DFT results

At the DFT-HSE06 level, YCoZn4 (space group F-43m) (at 7.5 GPa) (remark: doubtful: the gap is so narrow that the bands may be crossed or inverted) shows a computed E$_{g}$^dir of 0.576 eV.

At the SevenNet-l3i5 (machine-learned potential) level, HfSi$_{3}$O$_{8}$ (space group C2/m, #12) shows a formation energy of -2.72 eV atom⁻¹.

At the DFT-PBEsol level, Li$_{2}$HgSiS$_{2}$Se$_{2}$ (space group Fmm2, #42) shows a volume per atom of 21.9 Å3/atom.

At the DFT-r2SCAN level, Au$_{2}$AgSn$_{6}$ (space group C2/m, #12) shows a formation energy of 0.04 eV atom⁻¹.

According to DFT-PBEsol, PbCuO$_{2}$ (space group Cmmm, #65) has a volume per atom of 13.7 Å3/atom.

At the r2SCAN+D3(BJ) level, Hf$_{5}$S$_{2}$Se$_{6}$Te$_{2}$ (space group P3m1, #156) (+2.4% biaxial strain parallel to (0001)) shows an a-axis lattice constant of 3.846 Å, a c-axis lattice parameter of 30.97 Å, a D$_{calc}$ of 7.054 g cm⁻³, a mean nearest-neighbor separation of 2.676 Å, a distance from tellurium to the closest atom in its first coordination shell of 2.878 Å and a longest Te–X distance (X = first-shell neighbor) of 2.888 Å.

At the MS1 level, Al6NP4As (space group P3m1) (at 6 GPa) shows a median optical transition energy of 5.689 eV.

At the r2SCAN+SOC level, Sc8AsP5Te2 (space group Immm) (remark: doubtful: it includes the strain energy of another functional's geometry) shows a formation energy of -1.60 eV atom⁻¹.

According to DFT (LDA), BaCr$_{2}$O$_{5}$ (space group Pmmn, #59) (+3% uniaxial strain parallel to [001]) has a highest spin magnetic moment among all atomic sites of 1.717 μ_B.

At the SevenNet-l3i5 (machine-learned potential) level, Mo4WAl (space group C2/m) (+2% biaxial strain in the (001) plane, other dimensions held) shows an energy difference ΔE with respect to the unstrained lattice of 19.06 meV per atom and an avg. in-plane stress (+ = tension) of 9.146 GPa.

At the MACE-MPA-0+D3(BJ) (machine-learned potential) level, C$_{7}$H$_{10}$O$_{5}$ (space group P1, #1) (at 1 gigapascals) shows a volume per atom of 8.8 Å3/atom. When C7H10O5 (P1) at ambient pressure is measured, the volume is 8.71 Å³/atom (100 K, diffraction).

At the DFT-HSE06 level, K$_{2}$Se$_{5}$ (space group C2/m, #12) (at 1 gigapascals) shows an a-axis lattice constant of 10.48 Å, a lattice constant b of 8.234 Å, a c-axis lattice parameter of 5.067 Å, a D$_{calc}$ of 3.982 g cm⁻³, a mean nearest-neighbor separation of 2.669 Å and a distance from selenium to the closest atom in its first coordination shell of 2.353 Å.